First-principles data

Q: What does DFT (PBE) give for the (001) facet of orthorhombic PtSi (Pnma) (9.0 Å film)?
A: The average nearest-neighbor distance ⟨d_NN⟩ is 2.422 Å, the film thickness t from the outermost nuclear positions is 8.044 Å and the minimum interatomic distance is 2.390 Å.

Q: What does DFT (PBEsol) give for Ga5InAs6 (P31m)?
A: The lattice parameter a is 6.997 Å and the lattice parameter c is 6.654 Å.

Task: estimate the DFT (PBE) result for a neutral fluorine vacancy defect (Vac_F) in AgHF2 (R-3m) (52-atom cell, from the pure elements).
Answer: defect formation energy 3.74 eV

Q: What does revPBE give for antimony at the silicon position (Sb_Si) (site 2 of 4) in Si6CGe5 (Pmm2) (1 in 12) (remark: doubtful)?
A: The total spin magnetic moment of the cell is 0.421 μB and the highest spin magnetic moment among all atomic sites is 0.078 μB.

Q: What does hybrid DFT (HSE06) give for the (11-20) facet of Al2AsBi (R3m) (8.5 Å film)?
A: The ionisation energy is 4.99 eV.

Task: estimate the DFT (r2SCAN) result for the (11-20) facet of ordered CuIn0.5Al0.5O2 (R-3m) (7.7 Å film).
Answer: electron affinity (EA) 3.97 eV

Q: What does DFT (PBE) give for the (110) facet of ZnBe3O4 (Amm2) (3.9 Å film)?
A: The calculated smallest direct gap is 3.624 eV.

Q: What does DFT (PBEsol) give for the (11-20) facet of ZrSiC2 (P3m1) (4.9 Å film)?
A: The surface energy is 1.81 J m-2.

Q: What does PET-MAD-S 1.6 (machine-learned potential) give for SnPbCs2Br4Cl2 (I4/mmm) (remark: doubtful: the cell and its end members may not have kept one structure)?
A: The energy relative to the composition-weighted average of Cs2PbSnBr6 and Cs2PbSnCl6 in their Fm-3m forms is 1.660 meV/atom.

Q: What does PBE+D3(BJ) give for an atomically thin sheet of BiSb5Te9 (Cm) (2 layers)?
A: The hole effective mass (harmonic mean over directions) is 0.220 m0.

Q: What does HSE06@PBE give for an atomically thin sheet of B4N3P (R-3m) (2 layers)?
A: The ionisation energy is 6.74 eV.

Task: estimate the PBE+D4 result for the (010) facet of ordered Mg0.25Cd0.25Zn0.5O (Amm2) (4.0 Å film).
Answer: E_vac − E_F 5.58 eV

Task: estimate the HSE06@PBE result for the (010) facet of ordered Sn0.5Si0.5O2 (Cmmm) (12.9 Å film).
Answer: electron affinity (EA) 5.34 eV

Q: What does PET-MAD-S 1.6+D3(BJ) (machine-learned potential) give for Sb2SeTe2 (C2/m)?
A: The Voigt–Reuss–Hill shear modulus is 17.77 GPa, the modulus of elasticity (Hill average) is 44.68 GPa, the Poisson's ratio (Hill) is 0.257, the longitudinal wave velocity of the polycrystalline aggregate is 2.955 km s⁻¹, the v_t (polycrystal) is 1.690 km s⁻¹ and the Debye temperature from elastic constants is 178.3 K.

Q: What does MACE-MPA-0 (machine-learned potential) give for the (010) facet of WSiGe (Pmmn) (8.1 Å film)?
A: The surface energy is 1.71 J m-2.

Task: estimate the DFT (PBE) result for the (10-10) facet of wurtzite HgTe (16.0 Å film).
Answer: electron affinity (EA) 4.74 eV
Experimentally, HgTe (F-43m) has an electron affinity of 5.5 eV.

Task: estimate the DFT (PBEsol) result for KNaPdH4 (I-4m2).
Answer: v_t (polycrystal) 1.773 km s⁻¹ and Debye temperature from elastic constants 235.9 K

Q: What does PET-OMAD-S (machine-learned potential) give for AuIn2Sb3 (Imm2)?
A: The average volume per atom is 32.3 Å³/atom.

Task: estimate the MACE-MPA-0 (machine-learned potential) result for ordered Mg0.5Zn0.5O (R-3m).
Answer: average volume per atom 9.9 Å³/atom

Q: What does DFT (PBEsol) give for ordered Si0.875Ge0.125 (P-43m)?
A: The average volume per atom is 20.3 Å³/atom.

Q: What does revPBE give for the (111) facet of L12 Fe3Ge (4.1 Å film)?
A: The density of electronic states g(E) within roughly 0.2 eV on either side of the Fermi level is 1.003 states/eV per atom, the degree of spin polarisation around E_F is -56.63 % and the highest spin magnetic moment among all atomic sites is 2.354 μB.

Q: What does DFT (PBE) give for a (111)-cut slab of InLa3 (about 9 Å thick, with Al for the outermost In)?
A: The E_vac − E_F is 2.99 eV.

Task: estimate the PBE+D3(BJ) result for neutral chlorine on the nitrogen site (Cl_N) in HfNCl (Pmmn) (24-atom cell, from the pure elements).
Answer: defect formation energy 1.91 eV

Task: estimate the DFT (PBEsol) result for D019 YAl3 (P63/mmc).
Answer: lattice parameter a 6.229 Å, lattice parameter c 4.568 Å, mass density 3.674 g/cc, average nearest-neighbor distance ⟨d_NN⟩ 2.830 Å and minimum interatomic distance 2.761 Å
In the lab, it shows a = 6.276, c = 4.582 Å. In the lab, YAl3 (hexagonal, high-temperature) shows a density of 3.6 g/cm³.

Task: estimate the DFT (PBEsol) result for the (11-20) facet of ordered Ga0.5Sc0.5N (R3m) (9.9 Å film).
Answer: surface energy 1.45 J m-2

Task: estimate the PBEsol0 result for WPbS4 (I4_1/a).
Answer: calculated band-gap energy 1.95 eV

Q: What does DFT (PBEsol) give for Ca4PSbO (I4mm)?
A: The B_0 is 55 GPa.

Q: What does PBE+D3(BJ) give for ordered In0.25Ga0.25Al0.5P (R3m)?
A: The Voigt–Reuss–Hill shear modulus is 43.66 GPa, the modulus of elasticity (Hill average) is 110.9 GPa, the second-order elastic constant C11 is 147.1 GPa, the second-order elastic constant C12 is 50.82 GPa, the second-order elastic constant C13 is 42.00 GPa and the second-order elastic constant C33 is 160.6 GPa.

Q: What does LAK give for HfV2H4 (I41/a)?
A: The density of electronic states g(E) within roughly 0.4 eV on either side of the Fermi level is 0.403 states/eV per atom.

Task: estimate the PBEsol+D3 result for the (0001) facet of alpha-Ga2O3 (R-3c) (6.7 Å film).
Answer: ionisation energy 6.97 eV

Task: estimate the DFT (PBE) result for the (110) facet of NiPt3S4 (Pmmm) (9.0 Å film).
Answer: ionisation energy 5.41 eV

Task: estimate the rev-vdW-DF2 result for the (10-10) facet of Nb2TaN3 (R32) (7.3 Å film) (remark: doubtful: it includes the strain energy of another functional's geometry).
Answer: surface energy 3.38 J m-2